First-principles data

Calculations on cubic perovskite BaMoO3 in Pm-3m, #221 with DFT (LDA) (remark: doubtful: it includes the strain energy of another functional's geometry) yield a formation energy from the elements of -2.81 eV/atom. In the lab, it shows a formation enthalpy of -1228 kJ/mol, or -2.546 eV/atom (cubic perovskite, powder, 298.15 K, oxygen bomb calorimetry).
With DFT-r2SCAN, we obtain for Al4As3Sb in Amm2, #38 (remark: doubtful: it includes the strain energy of another functional's geometry) a formation energy from the elements of -0.51 eV/atom.
Calculations on Li3Fe2SnO6 in P-1, #2 with PBE+U yield a formation energy from the elements of -1.98 eV/atom.
Calculations on Hf2SeTe3 in P3m1, #156 with DFT-r2SCAN (remark: doubtful: it includes the strain energy of another functional's geometry) yield a formation energy from the elements of -0.96 eV/atom.
With MACE-MPA-0 (machine-learned potential), we obtain for TiTaSe4 in P-3m1 (remark: doubtful: it includes the strain energy of another functional's geometry) a formation energy from the elements of -0.95 eV/atom.
With DFT-PBE, we obtain for VFeNiB in I-4 a formation energy from the elements of -0.28 eV/atom.
Calculations on Na2Zn3GeAs4 in C222, #21 with DFT-PBE yield a formation energy from the elements of -0.19 eV/atom.
With DFT (LDA), we obtain for GeSi2O6 in C222, #21 a formation energy from the elements of -2.60 eV/atom.
With DFT-PBE, we obtain for MnFe2Co9 in P4/mmm, #123 a formation energy from the elements of 0.04 eV/atom.
Calculations on ZnAl2Se4 in Aem2 with DFT-PBE yield a formation energy from the elements of -0.82 eV/atom.
With SevenNet-l3i5 (machine-learned potential), we obtain for PbBeS2 in R-3m, #166 a formation energy from the elements of -0.35 eV/atom.
With MACE-MPA-0 (machine-learned potential), we obtain for Hf5TiC2N4 in P-3m1 a formation energy from the elements of -1.53 eV/atom.
Calculations on Pb2HfTiO6 in P4/mmm with DFT-PBE yield a formation energy from the elements of -2.40 eV/atom.
With PBE+D3(BJ), we obtain for Pt2S3Se in P3m1, #156 a formation energy from the elements of -0.41 eV/atom.
With DFT (LDA), we obtain for InScSe3 in P63/mmc a formation energy from the elements of -1.01 eV/atom.
With WC, we obtain for Hf2ZrCP in R3m, #160 (remark: doubtful: it includes the strain energy of another functional's geometry) a formation energy from the elements of -0.84 eV/atom.
Calculations on MgZn3S4 in P3m1 with DFT-PBEsol yield a formation energy from the elements of -0.95 eV/atom.
With r²SCAN+rVV10+SOC, we obtain for InSbSTe2 in R3m a formation energy from the elements of -0.26 eV/atom.
Calculations on Ba3Nb2SnO9 in Cmmm, #65 with DFT-PBEsol (remark: doubtful: it includes the strain energy of another functional's geometry) yield a formation energy from the elements of -2.80 eV/atom.
With rVV10, we obtain for H4FePtO4 in P2/m, #10 a formation energy from the elements of -0.70 eV/atom.